DFT results

According to SevenNet-0 (machine-learned potential), tetragonal Th2AsPTe2 (P-4m2) (remark: without LO-TO splitting) has a maximum zone-center phonon frequency (no LO-TO splitting) of 220 cm-1.
According to PBE+D3(BJ), TiAsCl (P3m1) (+1% biaxial strain in the (0001) plane, other dimensions held) (remark: without LO-TO splitting) has a maximum zone-center phonon frequency (no LO-TO splitting) of 317 cm-1.
According to MACE-MPA-0 (machine-learned potential), ScNbO4 (P21) (remark: without LO-TO splitting) has a maximum zone-center phonon frequency (no LO-TO splitting) of 744 cm-1.
At the LDA level, SiC (P63/mmc) (+1% uniaxial strain along [11-20]) (remark: without LO-TO splitting) shows a maximum zone-center phonon frequency (no LO-TO splitting) of 772 cm-1. Experiment gives unstrained SiC (3-layer polytype, F-43m) a highest zone-centre phonon of 795 cm⁻¹ (Raman).
At the r²SCAN level, anatase HfO2 (-1% isotropic strain within the (001) plane) (remark: without LO-TO splitting) shows a maximum zone-center phonon frequency (no LO-TO splitting) of 692 cm-1. Experiment gives unstrained HfO2 (P21/c) a highest zone-centre phonon of 773 cm⁻¹ (Raman scattering).
According to PBE, alpha-GeTe (R3m) (remark: without LO-TO splitting) has a maximum zone-center phonon frequency (no LO-TO splitting) of 155 cm-1. Experimentally, it has a highest zone-centre phonon of 123 cm⁻¹ (Raman).
At the rev-vdW-DF2 level, 1T-PtSe2 (P-3m1) (remark: without LO-TO splitting) shows a maximum zone-center phonon frequency (no LO-TO splitting) of 213 cm-1.
According to MACE-MPA-0 (machine-learned potential), rhombohedral Zn2STe (R3m) (+1.5% [0001] uniaxial strain) (remark: without LO-TO splitting) has a maximum zone-center phonon frequency (no LO-TO splitting) of 251 cm-1.
At the PBE level, Zn2SbBr (R-3m) (remark: without LO-TO splitting) shows a maximum zone-center phonon frequency (no LO-TO splitting) of 164 cm-1.
According to PBE, Ti3Sn (Pm-3m) (remark: without LO-TO splitting) has a maximum zone-center phonon frequency (no LO-TO splitting) of 237 cm-1.
According to LDA, cassiterite (SnO2) (remark: without LO-TO splitting) has a maximum zone-center phonon frequency (no LO-TO splitting) of 744 cm-1. As measured, SnO2 (P42/mnm) has a highest zone-centre phonon of 776 cm⁻¹ (rutile, single crystal, B2g, Raman).
At the PET-OMat-S (machine-learned potential) level, NaAuB2Te4 (I422) (remark: without LO-TO splitting) shows a maximum zone-center phonon frequency (no LO-TO splitting) of 592 cm-1.
At the SevenNet-0+D3(BJ) (machine-learned potential) level, trigonal BaSr2MgSi2O8 (P-3m1) (remark: without LO-TO splitting) shows a maximum zone-center phonon frequency (no LO-TO splitting) of 989 cm-1.
At the PET-OMAD-S (machine-learned potential) level, trigonal Cd4S3Se (P3m1) (remark: without LO-TO splitting) shows a maximum zone-center phonon frequency (no LO-TO splitting) of 289 cm-1.
According to Tersoff (force field), trigonal Ge7Si (P3m1) (uniaxially strained by -2.25% along [11-20], zero transverse strain) (remark: without LO-TO splitting) has a maximum zone-center phonon frequency (no LO-TO splitting) of 440 cm-1.
According to MACE-MPA-0 (machine-learned potential), C15 HfMo2 (remark: without LO-TO splitting) has a maximum zone-center phonon frequency (no LO-TO splitting) of 223 cm-1.
At the CHGNet 0.3.0 (machine-learned potential) level, cuprite Cu2O (+2.4% isotropic strain within the (001) plane) (remark: without LO-TO splitting) shows a maximum zone-center phonon frequency (no LO-TO splitting) of 536 cm-1. Experiment gives unstrained Cu2O (cuprite, Pn-3m) a highest zone-centre phonon of 605 cm⁻¹ (single crystal, infrared reflectance with Kramers-Kronig transformation).
At the r²SCAN level, LiPbN (P42/mmc) (remark: without LO-TO splitting) shows a maximum zone-center phonon frequency (no LO-TO splitting) of 750 cm-1.
According to PBE+D3(BJ), Al2AsBi (P-4m2) (remark: without LO-TO splitting) has a maximum zone-center phonon frequency (no LO-TO splitting) of 343 cm-1.
At the PBE+D3(BJ) level, In3GaSe2S2 (P3m1) (-1% biaxial strain in the (0001) plane) (remark: without LO-TO splitting) shows a maximum zone-center phonon frequency (no LO-TO splitting) of 291 cm-1.
At the GFN1-xTB (tight binding) level, trigonal In2PAs (P3m1) (remark: without LO-TO splitting) shows a maximum zone-center phonon frequency (no LO-TO splitting) of 328 cm-1.
According to PBE, rhombohedral Sc3GaAlN5 (R3m) (remark: without LO-TO splitting) has a maximum zone-center phonon frequency (no LO-TO splitting) of 687 cm-1.
At the MACE-MPA-0 (machine-learned potential) level, tetragonal Ni2PCl (P-4m2) (+1% isotropic strain within the (001) plane) (remark: without LO-TO splitting) shows a maximum zone-center phonon frequency (no LO-TO splitting) of 360 cm-1.
At the PBEsol level, CrB-type CaSi (remark: without LO-TO splitting) shows a maximum zone-center phonon frequency (no LO-TO splitting) of 383 cm-1. As measured, CaSi (Cmcm) has a highest zone-centre phonon of 355.9 cm⁻¹ (film, micro-Raman at room temperature).
According to RPBE, perovskite KNiF3 (+0.8% isotropic strain within the (001) plane) (remark: doubtful; without LO-TO splitting) has a maximum zone-center phonon frequency (no LO-TO splitting) of 386 cm-1. As measured, unstrained KNiF3 (Pm-3m) has a highest zone-centre phonon of 447.5 cm⁻¹ (infrared reflectivity fit).
At the PBE level, hexagonal TaB2 (applied [11-20]–[1-100] shear of +2.25%) (remark: without LO-TO splitting) shows a maximum zone-center phonon frequency (no LO-TO splitting) of 822 cm-1.
According to SevenNet-0 (machine-learned potential), rhombohedral In5P2As3 (R3m) (remark: without LO-TO splitting) has a maximum zone-center phonon frequency (no LO-TO splitting) of 301 cm-1.
At the PBEsol level, cubic CaS (Fm-3m) (at the lattice parameters of CaSe) (remark: without LO-TO splitting) shows a maximum zone-center phonon frequency (no LO-TO splitting) of 169 cm-1. Experimentally, unstrained CaS (Fm-3m) has a highest zone-centre phonon of 229 cm⁻¹ (single crystal, infrared reflection).
According to PBE+D3(BJ), rhombohedral InAlAsBi (R3m) (at the lattice parameters of InAlAsSb) (remark: without LO-TO splitting) has a maximum zone-center phonon frequency (no LO-TO splitting) of 367 cm-1.
According to PET-OMat-S (machine-learned potential), CuHg4As3 (P-6m2) (remark: without LO-TO splitting) has a maximum zone-center phonon frequency (no LO-TO splitting) of 205 cm-1.
At the rVV10 level, 1T-ZrTe2 (P-3m1) (remark: without LO-TO splitting) shows a maximum zone-center phonon frequency (no LO-TO splitting) of 204 cm-1.
At the MACE-MPA-0 (machine-learned potential) level, tetragonal SrBaZr2O6 (I-42m) (remark: without LO-TO splitting) shows a maximum zone-center phonon frequency (no LO-TO splitting) of 745 cm-1.